Q: What does SevenNet-l3i5+D3(BJ) (machine-learned potential) give for PbCd₄S₄Se (I4̄m2)?
A: The atomic volume is 27.8 Å³/atom.

Task: estimate the PBE result for Mo₂Cr₃Ge₃C (P6₃/mcm).
Answer: E_f 0.04 eV per atom

Task: estimate the PBEsol result for RuCuAl4 (P21/m) (-3% uniaxial strain along [001]).
Answer: density of states within about 0.4 eV of the Fermi energy 0.405 states/eV per atom and E_strain 5.632 meV/atom

Task: estimate the PBE result for KBa₄P₃O (I4/mcm).
Answer: ΘD (elastic) 219.3 K

Task: estimate the PET-OMat-S (machine-learned potential) result for GaAl₂ (P3̄m1) (+2.4% biaxial strain in the (0001) plane) (remark: without LO-TO splitting).
Answer: maximum zone-center phonon frequency (no LO-TO splitting) 267 cm-1

Task: estimate the PET-OMAD-S (machine-learned potential) result for Nb₄CN₂ (I4/mmm) (+0.75% biaxial strain in the (001) plane).
Answer: atomic volume 12.0 Å³/atom

Task: estimate the r²SCAN result for Ta₅NbN₃ (Cm) (-2% biaxial strain in the (001) plane).
Answer: largest N–ligand distance in the first coordination shell 2.160 Å and strain component in the direction normal to (001) 1.800 %

Q: What does HSE06@PBE give for an ultrathin sheet of As₂S₃?
A: The computed minimum direct band gap is 3.136 eV.

Task: estimate the HSE06@PBE result for Pb2SbTaO6 (Amm2).
Answer: computed minimum direct band gap 1.797 eV

Q: What does PET-MAD-S 1.6+D3(BJ) (machine-learned potential) give for Zr3Si3N8 (R-3m) (remark: without LO-TO splitting)?
A: The maximum zone-center phonon frequency (no LO-TO splitting) is 911 cm-1.

Q: What does PBEsol give for CoNi3GeSi (P3m1)?
A: The ρ × λ parallel to the c axis is 20.31 10⁻¹⁶ Ω m².

Task: estimate the MACE-MPA-0 (machine-learned potential) result for NiO2 (Fd-3m) (-3% biaxial strain in the (001) plane, other dimensions held).
Answer: E_strain 20.82 meV/atom and mean in-plane normal stress in the tension-positive convention -10.90 GPa

Task: estimate the LDA result for ZrTaNbN₃ (Imm2) (+2.4% biaxial strain in the (001) plane).
Answer: atomic volume 11.0 Å³/atom

Task: estimate the PET-OMAD-S (machine-learned potential) result for NbGe₂ (I4/mmm) (started as MoSi2 type).
Answer: ΘD (elastic) 443.1 K

Q: What does GW (G0W0 from PBE) give for cubic ZnS (+1% biaxial strain in the (111) plane)?
A: The computed minimum direct band gap is 3.135 eV.
Experimentally, unstrained ZnS (sphalerite, F-43m) has a band gap of 3.6 eV (at Γ).

Q: What does r²SCAN give for InAgSi₂O₆ (I4̄2m)?
A: The E_f is -1.93 eV per atom.

Q: What does GW (G0W0 from PBE) give for BaPbSn2O6 (Amm2) (+1.6% biaxial strain in the (001) plane)?
A: The computed E_gap is 1.32 eV.

Q: What does HSE06 give for K5AgTe3 (P-62m)?
A: The computed E_gap is 1.95 eV.

Task: estimate the PBEsol result for zinc-blende CuBr (+1.6% uniaxial strain along [110]).
Answer: E_strain 0.597 meV/atom and tension-positive uniaxial stress 0.590 GPa

Q: What does HSE06 give for ScInGa2O6 (R3) (+3% biaxial strain in the (0001) plane)?
A: The computed minimum direct band gap is 3.676 eV.

Task: estimate the WC result for Ga₂PAs (Cm) (+1.5% uniaxial strain along [100]).
Answer: E_strain 1.783 meV/atom and tension-positive uniaxial stress 1.733 GPa

Q: What does PBEsol give for CuPt-type InAlP₂?
A: The atomic volume is 22.8 Å³/atom.

Q: What does PBEsol give for Cu₂InAlO₄ (C2/m) (-1% biaxial strain in the (010) plane)?
A: The largest O–ligand distance in the first coordination shell is 2.165 Å and the strain component in the direction normal to (010) is 0.912 %.

Task: estimate the PBEsol result for WNbMo2 (Fm-3m).
Answer: shear modulus (VRH average) 119.4 GPa, Hill-averaged Young's modulus 311.8 GPa, elastic modulus C11 478.7 GPa, elastic modulus C12 162.6 GPa, elastic modulus C44 98.79 GPa and VRH Poisson's ratio 0.306

Task: estimate the rev-vdW-DF2 result for AuBiH₄ (Cmmm) (at 1 GPa).
Answer: lattice parameter a 6.607 Å, b 7.348 Å, c-axis lattice parameter 3.155 Å, density ρ 8.889 g/cc, mean nearest-neighbour distance 1.869 Å and shortest center-to-vertex distance in the Au coordination polyhedron 1.721 Å

Q: What does r2SCAN+rVV10 give for NbTaSi₂ (P4/mmm)?
A: The atomic volume is 16.8 Å³/atom.

Task: estimate the GW (G0W0 from PBE) result for Ga₂CS (R3m).
Answer: computed E_gap 1.52 eV

Q: What does PBE give for beta-Ca?
A: The atomic volume is 42.2 Å³/atom.
In the lab, Ca (Fm-3m) shows a volume of 43.34 Å³/atom (diffraction).

Task: estimate the SCAN result for Cu₆FeGeS₈ (F4̄3m) (at 20 GPa) (remark: doubtful).
Answer: largest local spin magnetic moment μ_spin 2.398 μ_B

Q: What does PET-MAD-S 1.6+D3(BJ) (machine-learned potential) give for In4TeSe2S (P3m1)?
A: The E_f is -0.62 eV per atom.

Q: What does PBEsol give for Sr2GaSbO6 (P4/mcc)?
A: The atomic volume is 12.3 Å³/atom.

Q: What does PBEsol give for Ti₃Zn (Pmm2)?
A: The lattice parameter a is 2.780 Å, the b is 4.657 Å, the c-axis lattice parameter is 4.889 Å, the density ρ is 5.484 g/cc, the mean nearest-neighbour distance is 2.768 Å and the shortest center-to-vertex distance in the Zn coordination polyhedron is 2.755 Å.